Benchmark for UCoGa (P-62m)

Lattice constant c
- measured: 3.932 Å (Fe2P type, 5 K)
- measured: 3.933 Å (295 K)
- measured: 3.933 Å (Fe2P type, 298 K)
- calculated, PBEsol: 3.952 Å

Net moment
- measured: 0.2167 μB (saturation moment per atom, spontaneous magnetization)
- measured: 0.1867 μB (saturation moment per atom, 1.8 K, spontaneous magnetisation along c)
- calculated, PBEsol: 0.324 μB/atom
- calculated, PBEsol+SOC: 0.286 μB/atom
- calculated, PBE: 0.42 μB/atom
- calculated, r2SCAN: 0.533 μB/atom
- calculated, optB88-vdW+SOC: 0.311 μB/atom
- calculated, TM: 0.447 μB/atom
- calculated, LDA: 0.254 μB/atom